Lattice constant a, by material and method

ErCr4Al8 (I4/mmm): calculated: DFT (PBE) 8.909 Å | experiment: 8.901 Å (CeMn4Al8 type)
zinc-blende GaN (F-43m): calculated: DFT (PBE) 4.549 Å; DFT-LDA 4.459 Å; DFT (r2SCAN) 4.505 Å; hybrid DFT (HSE06) 4.498 Å; DFT (PBEsol) 4.497 Å; LAK 4.548 Å; RPBE 4.584 Å; PBE0 4.497 Å | experiment: 4.52 Å (3C, 298 K); 4.49 Å (zincblende); 4.511 Å (cubic (c-GaN), 300 K)
inverse Heusler Fe2NiSi: calculated: DFT (r2SCAN) 5.624 Å; DFT (PBEsol) 5.565 Å | experiment: 5.671 Å (inverse Heusler, Hg2CuTi type, XRD refinement)
Lu2Pd2Pb (P4/mbm): calculated: DFT (r2SCAN) 7.716 Å; DFT (PBEsol) 7.669 Å | experiment: 7.693 Å (diffraction)
Li3Al2 (R-3m): calculated: DFT (r2SCAN) 4.439 Å; rev-vdW-DF2 4.451 Å; hybrid DFT (HSE06) 4.433 Å; DFT (PBEsol) 4.43 Å; vdW-DF-cx 4.47 Å; DFT (PBE) 4.458 Å; HSE06+D3 4.325 Å; DFT-LDA 4.372 Å | experiment: 4.482 Å (powder X-ray diffraction); 4.508 Å
PuCl3 (P63/m): calculated: DFT (PBEsol) 7.288 Å | experiment: 7.395 Å (Y(OH)3 type); 7.394 Å (hexagonal)
La3TiBi5 (P63/mcm): calculated: DFT (r2SCAN) 9.802 Å | experiment: 9.699 Å (293 K, diffraction); 9.699 Å (293 K, X-ray powder diffraction)
Pr2Ni2Cd (P4/mbm): calculated: DFT (PBE) 7.517 Å | experiment: 7.529 Å (diffraction)
Gd2CN2O2 (P-3m1): calculated: DFT (PBEsol) 3.754 Å | experiment: 3.781 Å (powder X-ray diffraction)
scheelite-type SrWO4: calculated: optB86b-vdW 5.427 Å; PBE0 5.445 Å; DFT (PBEsol) 5.418 Å; DFT (PBE) 5.487 Å; LAK 5.457 Å; DFT (r2SCAN) 5.433 Å; rVV10 5.465 Å; HSEsol 5.387 Å | experiment: 5.416 Å (scheelite); 5.405 Å (tetragonal); 5.411 Å (tetragonal); 5.417 Å (powder, diffraction)
LiMnNbO4 (P4322): calculated: DFT (PBE) 6.154 Å; PBE+U 6.273 Å | experiment: 6.186 Å (powder, X-ray diffraction)
KO3 (I4/mcm): calculated: DFT (PBE) 8.835 Å | experiment: 8.597 Å (body-centred tetragonal)